r2SCAN predicts that AuPO$_2$ in No. 166 (remark: doubtful: the gap is so narrow that the bands may be crossed or inverted) has a computed minimum direct band gap of 1.356 eV.
Experiment gives unstrained ZrO2 (monoclinic, P21/c) a smallest direct gap of 5.3 eV (electron energy loss spectroscopy). HSE06@PBE predicts that monoclinic zirconium oxide (+2.4% uniaxial strain parallel to [100]) has a computed minimum direct band gap of 5.573 eV.
PBE0@PBE gives InGa5Al2N8 in I-4m2 a computed minimum direct band gap of 3.618 eV.
optB88-vdW predicts that In$_8$Te$_3$Se$_3$S$_2$ in No. 156 (-1.2% uniaxial strain parallel to [1$\bar{1}$00]) (remark: doubtful: the gap is so narrow that the bands may be crossed or inverted) has a computed minimum direct band gap of 0.123 eV.